DFT results

crystal & space group & theory & remark & result & experiment \\
\hline
Mn2Ga2O7 & Fd-3m & r2SCAN+U & - & maximum on-site magnetic moment 2.61 μ_B; spontaneous magnetization 0.67 T; energy gain of the FM state over the most stable alternative spin configuration 17 meV per magnetic atom & - \\
LiPt3 & P-6m2 & r²SCAN & the magnetic order is undecided & maximum on-site magnetic moment 0.12 μ_B; spontaneous magnetization 0.00 T; absolute value of the spin polarization at E$_{F}$ 0.0 %; energy gain of the FM state over the most stable alternative spin configuration -0.9 meV per magnetic atom & - \\
Y3C & C2/m & r2SCAN+rVV10 & - & maximum on-site magnetic moment 0.10 μ_B; spontaneous magnetization 0.12 T; absolute value of the spin polarization at E$_{F}$ 34 % & - \\
Y2H3O & P-4m2 & r²SCAN & - & maximum on-site magnetic moment 0.03 μ_B; spontaneous magnetization 0.05 T; absolute value of the spin polarization at E$_{F}$ 6 % & - \\
scacchite (manganese chloride) & - & r2SCAN+rVV10 & - & maximum on-site magnetic moment 4.43 μ_B; spontaneous magnetization 0.00 T; energy gain of the FM state over the most stable alternative spin configuration -4 meV per magnetic atom & - \\
Li$_{2}$Cu$_{2}$CoO$_{5}$ & C2/m & r2SCAN+U & - & maximum on-site magnetic moment 0.85 μ_B; absolute value of the spin polarization at E$_{F}$ 98 % & - \\
HfMoSi & P$\bar{6}$2m & r²SCAN & - & maximum on-site magnetic moment 0.39 μ_B; spontaneous magnetization 0.14 T; absolute value of the spin polarization at E$_{F}$ 29 %; energy gain of the FM state over the most stable alternative spin configuration 6.8 meV per magnetic atom & - \\
GdNi$_{3}$B$_{2}$ & P6/mmm & r²SCAN & - & maximum on-site magnetic moment 7.12 μ_B; spontaneous magnetization 1.36 T; absolute value of the spin polarization at E$_{F}$ 32 %; energy gain of the FM state over the most stable alternative spin configuration 17 meV per magnetic atom & - \\
RbReO$_{3}$ & Pm$\bar{3}$m & r²SCAN & the magnetic order is undecided & maximum on-site magnetic moment 0.23 μ_B; spontaneous magnetization 0.00 T; absolute value of the spin polarization at E$_{F}$ 0.0 %; energy gain of the FM state over the most stable alternative spin configuration -1 meV per magnetic atom & - \\
PbVS$_{2}$ & P6$_{3}$/mmc & r²SCAN & - & maximum on-site magnetic moment 0.99 μ_B; spontaneous magnetization 0.00 T; absolute value of the spin polarization at E$_{F}$ 0.0 %; energy gain of the FM state over the most stable alternative spin configuration -49 meV per magnetic atom & - \\
Li3UF6 & P4mm & r2SCAN+U & the magnetic order is undecided & maximum on-site magnetic moment 2.49 μ_B; spontaneous magnetization 0.29 T; energy gain of the FM state over the most stable alternative spin configuration 0.0 meV per magnetic atom & - \\
CsMnSb & P4/nmm & r2SCAN+rVV10 & - & maximum on-site magnetic moment 4.28 μ_B; spontaneous magnetization 0.00 T; energy gain of the FM state over the most stable alternative spin configuration -239 meV per magnetic atom & ordered moment = 4.31 μB (for Mn, at 10 K, by neutron diffraction) \\
Zr$_{5}$Ga$_{3}$ & P6$_{3}$/mcm & r²SCAN & - & maximum on-site magnetic moment 0.24 μ_B; spontaneous magnetization 0.09 T; absolute value of the spin polarization at E$_{F}$ 13 %; energy gain of the FM state over the most stable alternative spin configuration 5 meV per magnetic atom & - \\
K2NiF5 & P212121 & r2SCAN+U & the magnetic order is undecided & maximum on-site magnetic moment 0.94 μ_B; spontaneous magnetization 0.00 T; energy gain of the FM state over the most stable alternative spin configuration 0.0 meV per magnetic atom & - \\
NiAs-type MnSe & P63/mmc & r2SCAN+rVV10 & - & maximum on-site magnetic moment 4.30 μ_B; spontaneous magnetization 0.00 T; energy gain of the FM state over the most stable alternative spin configuration -192 meV per magnetic atom & - \\
Zr3NbFe8 & R3m & r²SCAN & - & maximum on-site magnetic moment 2.51 μ_B; spontaneous magnetization 0.97 T; absolute value of the spin polarization at E$_{F}$ 13 %; energy gain of the FM state over the most stable alternative spin configuration 26 meV per magnetic atom & - \\
Ce3AlN & Pm-3m & PBEsol & - & maximum on-site magnetic moment 0.52 μ_B; spontaneous magnetization 0.22 T; absolute value of the spin polarization at E$_{F}$ 33 %; energy gain of the FM state over the most stable alternative spin configuration 14 meV per magnetic atom & - \\
La3AlCl2 & P4/mmm & r2SCAN+rVV10 & - & maximum on-site magnetic moment 0.06 μ_B; spontaneous magnetization 0.03 T; absolute value of the spin polarization at E$_{F}$ 4 %; energy gain of the FM state over the most stable alternative spin configuration 10.5 meV per magnetic atom & - \\
CrSI & Pmmn & r2SCAN+rVV10 & the magnetic order is undecided & maximum on-site magnetic moment 2.80 μ_B; spontaneous magnetization 0.46 T; energy gain of the FM state over the most stable alternative spin configuration 0.0 meV per magnetic atom & - \\
ordered Zr$_{0.5}$Ti$_{0.5}$Ge & Cmcm & r²SCAN & - & maximum on-site magnetic moment 0.15 μ_B; spontaneous magnetization 0.03 T; absolute value of the spin polarization at E$_{F}$ 5 %; energy gain of the FM state over the most stable alternative spin configuration 5 meV per magnetic atom & - \\
CaCu5-type LaNi5 & P6/mmm & r²SCAN & - & maximum on-site magnetic moment 0.49 μ_B; spontaneous magnetization 0.25 T; absolute value of the spin polarization at E$_{F}$ 56 %; energy gain of the FM state over the most stable alternative spin configuration 27 meV per magnetic atom & - \\
BaSmCo$_{2}$O$_{5}$ & Pmmm & r²SCAN & 4f moments left out & maximum on-site magnetic moment 2.47 μ_B; spontaneous magnetization 0.00 T & - \\
MnRhAl$_{2}$ & P4/mmm & r²SCAN & - & maximum on-site magnetic moment 2.89 μ_B; spontaneous magnetization 0.56 T; absolute value of the spin polarization at E$_{F}$ 14 %; energy gain of the FM state over the most stable alternative spin configuration 25 meV per magnetic atom & - \\
TaS$_{2}$ (tantalum disulfide) & P3m1 & r2SCAN+rVV10 & - & maximum on-site magnetic moment 0.29 μ_B; spontaneous magnetization 0.00 T; absolute value of the spin polarization at E$_{F}$ 0.0 %; energy gain of the FM state over the most stable alternative spin configuration -25 meV per magnetic atom & - \\
Gd2Mo2C2N & C2/m & r²SCAN & - & maximum on-site magnetic moment 6.94 μ_B; spontaneous magnetization 0.00 T; absolute value of the spin polarization at E$_{F}$ 0.0 %; energy gain of the FM state over the most stable alternative spin configuration -4 meV per magnetic atom & - \\
LiFeO$_{2}$ (lithium iron(III) oxide) & Fd$\bar{3}$m & r2SCAN+U & - & maximum on-site magnetic moment 4.01 μ_B; spontaneous magnetization 1.59 T; energy gain of the FM state over the most stable alternative spin configuration 2.3 meV per magnetic atom & LiFeO2 (tetragonal, I41/amd): ordered moment = 4.5 μB (for Fe, 77 K) \\
Hf$_{2}$NCl$_{2}$ & R$\bar{3}$m & r2SCAN+rVV10 & - & maximum on-site magnetic moment 0.12 μ_B; spontaneous magnetization 0.13 T; absolute value of the spin polarization at E$_{F}$ 24 % & - \\
ScZnH & P4/mmm & r²SCAN & - & maximum on-site magnetic moment 0.29 μ_B; spontaneous magnetization 0.00 T; absolute value of the spin polarization at E$_{F}$ 0.0 %; energy gain of the FM state over the most stable alternative spin configuration -18 meV per magnetic atom & - \\
Li2CrF5 & C2/m & r2SCAN+U & the magnetic order is undecided & maximum on-site magnetic moment 2.39 μ_B; spontaneous magnetization 0.40 T; energy gain of the FM state over the most stable alternative spin configuration 0.0 meV per magnetic atom & - \\
CaSc3N4 & Pm-3m & r²SCAN & the magnetic order is undecided & maximum on-site magnetic moment 0.14 μ_B; spontaneous magnetization 0.06 T; absolute value of the spin polarization at E$_{F}$ 27 %; energy gain of the FM state over the most stable alternative spin configuration 0.1 meV per magnetic atom & - \\
K$_{2}$BeCrF$_{6}$ & I4/mmm & r2SCAN+U & the magnetic order is undecided & maximum on-site magnetic moment 3.09 μ_B; spontaneous magnetization 0.38 T; energy gain of the FM state over the most stable alternative spin configuration 0.0 meV per magnetic atom & - \\
Cd$_{2}$Mn$_{3}$O$_{8}$ & C2/m & r2SCAN+U & the magnetic order is undecided & maximum on-site magnetic moment 2.67 μ_B; spontaneous magnetization 0.72 T; energy gain of the FM state over the most stable alternative spin configuration 0.0 meV per magnetic atom & - \\